DFT results

crystal & symmetry & theory & average volume per atom [A^3/atom] & observed \\
\hline
zinc-blende BeSe & F-43m & PBEsol & 17 & - \\
defect chalcopyrite CdGa2S4 & I-4 & PBEsol & 22 & volume = 22.37 Å³/atom (diffraction) \\
CuO & No. 131 & MACE-MPA-0 (machine-learned potential) & 11 & CuO (C2/c): volume = 10.13 Å³/atom (diffraction) \\
AlN2Sc & No. 166 & PET-OMat-S+D3(BJ) (machine-learned potential) & 10 & - \\
O4SnZr & No. 65 & SevenNet-l3i5 (machine-learned potential) & 13 & - \\
Al3Th & No. 194 & LDA & 20 & - \\
Ge6PbSi3Sn2 & No. 8 & LDA & 24 & - \\
GeSb2Se4 & No. 160 & rev-vdW-DF2 & 26 & - \\
MgZn4O5 & C2/m & rigid-ion Morse (force field) & 9 & - \\
GeSn & No. 186 & r2SCAN & 29 & - \\
Mg2Cd2TeSe3 & C2 & PET-OMat-S (machine-learned potential) & 30 & - \\
Ta2CuAl & Pmmm & PBEsol & 15 & - \\
AsPTa2 & No. 44 & PBEsol & 16 & - \\
TiAl2N3 & Pmmn & PBEsol & 9 & - \\
Pb4SeTe3 & No. 221 & MACE-MPA-0 (machine-learned potential) & 34 & - \\
low cristobalite (O2Si) & - & Tersoff (force field) & 15 & volume = 14.27 Å³/atom (296 K, diffraction) \\